Computed values

MgS [P63/mmc], on the lattice of MgSe | HSE | calculated Eg: 3.50 eV
TaCu2Al [P4/mmm] | LDA | ΔEf: -0.12 eV per atom
tetragonal Ga3Co2Ru [P4/mmm, tetragonal] | PET-OMat-S (machine-learned potential) | arithmetic mean of the Voigt and Reuss shear moduli: 75.33 GPa | Young's modulus (Voigt–Reuss–Hill average): 197.7 GPa | single-crystal elastic constant C11: 241.3 GPa | single-crystal elastic constant C12: 144.7 GPa | single-crystal elastic constant C13: 133.4 GPa | single-crystal elastic constant C33: 274.5 GPa
monoclinic SnCu4GeS6 [Cm, monoclinic] | r²SCAN | average nearest-neighbor distance around Ge (CN = 4): 2.289 Å | average nearest-neighbor distance around Sn (CN = 4): 2.454 Å
monoclinic WB (tungsten monoboride) [P21/m, monoclinic] | LDA | density of states within about 0.4 eV of the Fermi energy: 0.380 states/eV per atom
tetragonal ScGe2NbO8 [I-4m2, tetragonal] | GGA-PBEsol | lowest zone-center optical phonon frequency (negative if imaginary): 94.78 1/cm | one-third of the trace of the high-frequency dielectric tensor: 5.078 | isotropic average of the lattice thermal conductivity tensor at room temperature: 8.425 W m-1 K-1 | κ_lat ⊥ c at room temperature: 7.966 W m-1 K-1 | lattice thermal conductivity in the c direction at room temperature: 9.342 W m-1 K-1 | mean κ_lat of the monoisotopic crystal at room temperature: 8.479 W m-1 K-1
trigonal MoTiGeC3 [P3m1, trigonal], +1.6% biaxial strain in (0001), no Poisson relaxation | HISS | strain energy: 10.39 meV/atom | average of the two in-plane principal stresses (tension taken as positive): 8.202 GPa
TaCoGe [P4/nmm], +0.75% uniaxial strain along [001] | r²SCAN (remark: without LO-TO splitting) | highest phonon wavenumber at q = 0 (without LO–TO splitting): 324 1/cm
monoclinic Zn3CdMgSSe4 [Cm, monoclinic] | HSE | mass density: 4.673 g/cc | average nearest-neighbor distance ⟨dNN⟩: 2.453 Å | unit-cell edge length a: 21.17 Å | b lattice parameter: 4.086 Å | c lattice constant: 5.814 Å | β angle of the conventional unit cell: 105.9 degrees
Rb2SrCd2S4 [C2/m], +2% biaxial strain in the (001) plane | TM | calculated Eg^dir: 1.710 eV
monoclinic PoTeSe4 [C2, monoclinic] | PET-MAD-S 1.6+D3(BJ) (machine-learned potential) | ΔEf: -0.02 eV per atom
rhombohedral AlGaSb2 [R3m, rhombohedral] | MS0 | average volume per atom: 29.2 Å³ per atom
rhombohedral Zn3BeSeTe3 [R3m, rhombohedral] | GGA-PBEsol | ΔEf: -0.40 eV per atom
ScAg5 [P-62m] | SOGGA11 | average volume per atom: 19.1 Å³ per atom
monoclinic Cu2InYTe4 [P2/m, monoclinic] | GW (G₀W₀@r2SCAN) | calculated Eg: 0.24 eV
orthorhombic silver aluminate, under uniaxial strain of +4.5% in the [001] direction | GGA-PBEsol | calculated Eg^dir: 0.884 eV
hexagonal Mn3Ge [P63/mmc, hexagonal], under uniaxial strain of -1.5% in the [0001] direction | BLYP | calculated Eg: 0.00 eV; vs expt.: unstrained Mn3Ge (phase not stated): band gap 0 eV (a metal, no gap)
tetragonal AlGa2InP4 [P-4m2, tetragonal] | r²SCAN | calculated Eg^dir: 1.759 eV
orthorhombic Ir4Nb3TaLa2 [C222, orthorhombic] | GGA-PBEsol | compression modulus: 164 GPa
AlB2-type scandium diboride, -0.8% (0001) biaxial strain | HSE12s | average volume per atom: 9.8 Å³ per atom; vs expt.: unstrained ScB2 (P6/mmm): volume 10.08 Å³/atom (diffraction)
trigonal Cd5S4Te [P3m1, trigonal], using the Hg5S4Te cell parameters | r²SCAN (remark: without LO-TO splitting) | highest phonon wavenumber at q = 0 (without LO–TO splitting): 282 1/cm
NiAs-type titanium monosulfide, -0.8% (10-10) biaxial strain | r2SCAN+rVV10 | average volume per atom: 14.6 Å³ per atom; vs expt.: unstrained TiS (P63/mmc): volume 15.18 Å³/atom (diffraction)
tetragonal SnAl2S [I-42d, tetragonal] | PET-OMAD-S (machine-learned potential) | average volume per atom: 24.5 Å³ per atom
trigonal Ba3P2O2Se6 [P-3m1, trigonal], +1.5% biaxial strain in (0001), no Poisson relaxation | r²SCAN (remark: without LO-TO splitting) | highest phonon wavenumber at q = 0 (without LO–TO splitting): 1082 1/cm